Calculated properties

Compound & Space group & Case & Functional & Mean atomic volume [Å³ per atom] & experimental value \\
\hline
CH$_{5}$NO$_{2}$ & Pc, no. 7 & P = 4 GPa & PBEsol+D3(BJ) & 7.1 & - \\
ZnCd$_{3}$Mg$_{2}$S$_{6}$ & C222, no. 21 & - & DFT-PBEsol & 23.0 & - \\
ordered In$_{1.5}$Al$_{0.5}$NAs & C2, no. 5 & - & SevenNet-0 (machine-learned potential) & 20.3 & - \\
BaMgOS & P63mc & - & DFT (r2SCAN) & 22.6 & - \\
ordered Ga$_{0.5}$Al$_{1.5}$Se$_{0.5}$Te$_{2.5}$ & Pm, no. 6 & - & rev-vdW-DF2 & 29.7 & - \\
SnCs$_{2}$Cl$_{4}$Br$_{2}$ & I4/mmm, no. 139 & - & DFT (r2SCAN) & 33.7 & - \\
ordered SrTe$_{0.75}$S$_{0.25}$ & Pm-3m, no. 221 & - & PET-OMat-S+D3(BJ) (machine-learned potential) & 34.2 & - \\
perovskite bismuth indate & Pna2$_{1}$, no. 33 & (001) plane strained biaxially by +1.2% & DFT-PBEsol & 14.1 & unstrained BiInO3 (Pna21): volume = 13.99 Å³/atom (diffraction) \\
Y4ScAl5 & P4/mmm & - & DFT-PBEsol & 21.8 & - \\
PtSnNbS$_{6}$ & P3m1, no. 156 & - & HSE06+D3(BJ) & 19.0 & - \\
CoPdSi & F-43m & - & PET-OMat-S (machine-learned potential) & 13.9 & - \\
Al$_{2}$GaP$_{3}$ & I-4m2, no. 119 & (001) plane strained biaxially by +1% & MS-B86bl & 21.0 & - \\
Au$_{4}$Zn$_{3}$Ca & P4/mmm, no. 123 & - & PET-MAD-S 1.6 (machine-learned potential) & 17.6 & - \\
ZnNaCs$_{2}$F$_{6}$ & Fm-3m, no. 225 & P = 8 GPa & SevenNet-l3i5 (machine-learned potential) & 14.8 & - \\
Ru$_{4}$Ti$_{4}$C$_{3}$N & I4mm, no. 107 & - & MACE-MPA-0 (machine-learned potential) & 11.4 & - \\
montroydite (HgO) & Pnma & -1% biaxial strain in the (001) plane & HSE06+D3 & 17.0 & unstrained HgO (Pnma): volume = 16.07 Å³/atom (diffraction) \\
ZnMgK$_{2}$STe$_{2}$ & Cm, no. 8 & - & DFT (LDA) & 28.9 & - \\
MgSeO4 & I-4 & - & r²SCAN+D3(BJ) & 17.7 & - \\
MgCaSi$_{2}$P$_{4}$ & I-4, no. 82 & - & DFT (r2SCAN) & 21.2 & - \\
Au2Pt & Immm & - & DFT-PBEsol & 16.3 & - \\
ordered In$_{0.5}$Ga$_{0.5}$Te & I4/mcm, no. 140 & - & Hartree-Fock+SOC & 38.4 & - \\
ordered Rb$_{0.5}$Cs$_{0.5}$ScSe$_{2}$ & P-6m2, no. 187 & - & DFT-PBEsol & 27.4 & - \\
AlAg$_{4}$ & I4/m, no. 87 & - & hybrid DFT (HSE06) & 17.1 & - \\
W$_{2}$NiCoP$_{4}$ & P-3m1, no. 164 & - & rev-vdW-DF2 & 13.3 & - \\